{"compound": "K3Ag3P2", "space_group": "R-3m", "method": "HSE", "atomic volume [A^3/atom]": 27.2}
{"compound": "Mg2In2Se5", "space_group": "Imm2", "method": "r²SCAN+rVV10", "atomic volume [A^3/atom]": 28.1}
{"compound": "CaTm2O4", "space_group": "Pnma", "method": "HSE", "atomic volume [A^3/atom]": 13.3}
{"compound": "ZnSeO3", "space_group": "Pnma", "method": "HSE", "atomic volume [A^3/atom]": 11.6, "expt.": "ZnSeO3 (Pbca): volume = 13.40 Å³/atom (diffraction)"}